Simulation summary

When GaGeP (P3m1) (under +1.5% shear between [0001] and [11-20]) is calculated with PBEsol, the lowest zone-center optical phonon frequency (negative if imaginary) is 60.27 cm⁻¹.
When ZnSr4 (Pm-3m) is calculated with PET-OMat-S (machine-learned potential), the lowest zone-center optical phonon frequency (negative if imaginary) is 32.09 cm⁻¹.
When ordered ZrPtGa0.5Al0.5 (P-6m2) is calculated with SG4, the ΔHf is -0.96 eV/atom.
When VNb3S10 (Pm) is calculated with r²SCAN+D3(BJ), the harmonic mean of the directional hole effective masses is 0.387 mₑ.
We ran LAK on SnCu2Te3 (Imm2) ((001) biaxial strain, ε = -1.6%) and found that its computed energy gap is 0.00 eV.
When Ga2ZnTa (P4/mmm) is calculated with r2SCAN, the phonon-limited basal-plane resistivity at 300 K is 22.52 μΩ cm, the ρph(300 K) along c is 21.27 μΩ cm, the electron-phonon mass enhancement parameter λ is 0.871 and the electronic MFP λe (T = 300 K) is 4.556 nm.
We ran r2SCAN on Cu5Co (P4/mmm) (under uniaxial strain of +1.5% in the [001] direction) and found that its lowest zone-center optical phonon frequency (negative if imaginary) is 85.27 cm⁻¹.
We ran HSE06 on TiSc2SiC (P4/mmm) and found that its computed energy gap is 0.00 eV.
We ran rev-vdW-DF2 on AlAuS2 (P42/m) and found that its incompressibility is 16 GPa.
When ZnSe (I4/m) is calculated with Stillinger-Weber (force field), the volume per atom is 30.4 A^3/atom. Measurements on ZnSe (F-43m) find a volume of 22.76 Å³/atom (diffraction).
We ran PBEsol on VZrGe (P4/nmm) and found that its incompressibility is 161 GPa.
When fergusonite NbLuO4 (under uniaxial strain of +1.6% in the [100] direction) is calculated with PBEsol, the E(ε) − E(0) is 1.154 meV per atom and the applied uniaxial stress (σ > 0 for tension) is 1.854 GPa.
We ran revPBE0 on GaIn4N5 (I-4m2) and found that its computed smallest valence-to-conduction band gap at the same k-point is 1.401 eV. As measured, Ga0.2In0.8N (alloy, P63mc) has a band gap of 0.98 eV (film, 10 K, photoluminescence).
When NbOFBr2 (C2) is calculated with HSE06+D3(BJ), the computed energy gap is 3.40 eV.
When Pd2CaP4 (I4/mmm) (cell parameters taken from BaPd2P4) is calculated with r²SCAN-L, the DOS near EF (about ±0.2 eV) is 0.246 states/eV per atom.
We ran SevenNet-0 (machine-learned potential) on Pt4Ir (I4/m) and found that its highest zone-center phonon frequency of the computed cell is 143.1 cm⁻¹.
We ran r2SCAN on Na2SiS3 (Cmc21) (cell parameters taken from Ag2SiS3) and found that its mean NN distance is 2.229 Å and its ⟨dNN⟩ (Na site, 4-fold coordination) is 2.590 Å.
When CuCdAlS3 (Cm) is calculated with PET-OMAD-S (machine-learned potential), the incompressibility is 75 GPa.
When InNi6Ta (P4/mmm) is calculated with MACE-MPA-0 (machine-learned potential), the volume per atom is 12.7 A^3/atom.
When WTi (Pmm2) is calculated with LDA (remark: doubtful: the average over energy may be far from the value at the Fermi level itself, and can even change the other way), the DOS near EF (about ±0.2 eV) is 0.936 states/eV per atom.
We ran PBEsol on Nb5Zn (P-62m) and found that its lowest zone-center optical phonon frequency (negative if imaginary) is -73.76 cm⁻¹.
When CaSb2SnO6 (R3) is calculated with r2SCAN, the lowest zone-center optical phonon frequency (negative if imaginary) is 44.77 cm⁻¹, the ε∞ (isotropic average) is 3.768, the mean long-wavelength refractive index is 1.941 and the optical birefringence (extraordinary minus ordinary) is -0.058.
We ran PBEsol on PtPdFe2Mn2 (P2/m) (cell parameters taken from Mn2Fe2PdNi) (remark: doubtful) and found that its DOS near EF (about ±0.2 eV) is 1.067 states/eV per atom, its spin polarization near the Fermi level is -1.48 % and its largest single-site spin moment (m_max) is 0.895 μ_B.
We ran MACE-MPA-0+D3(BJ) (machine-learned potential) on ordered InSe0.5S0.5 (Cm) (under uniaxial strain of -2% in the [010] direction) and found that its volume per atom is 24.8 A^3/atom.
When NiCoLaP2 (I-4m2) ((001) biaxial strain, ε = +2%) is calculated with r2SCAN (remark: doubtful: two programs disagree under PBEsol), the length of lattice vector c is 10.83 Å and the perpendicular strain ε⊥ along the (001) normal is -2.719 %.
We ran PBEsol on ordered InP0.5Sb0.5 (Pmc21) and found that its ΔHf is -0.10 eV/atom.
We ran HSE06 on ordered YPd2Sn0.5Si1.5 (Amm2) and found that its computed energy gap is 0.00 eV.
When AlGa2NP2 (Imm2) is calculated with r²SCANh, the computed smallest valence-to-conduction band gap at the same k-point is 1.258 eV.
When Mo4NbSi (Amm2) (under uniaxial strain of +2% in the [001] direction) is calculated with HSE06, the lowest zone-center optical phonon frequency (negative if imaginary) is 111.3 cm⁻¹.
When TaRbO3 (R-3) (cell parameters taken from KTaO3) is calculated with HSE06 (remark: without LO-TO splitting), the highest optical phonon frequency at Γ is 820 cm⁻¹.
When CuHg2InSe4 (I-42m) is calculated with PBEsol, the ΔHf is -0.31 eV/atom.
When GaCdRbBr6 (P312) is calculated with PBEsol (remark: without LO-TO splitting), the highest optical phonon frequency at Γ is 200 cm⁻¹.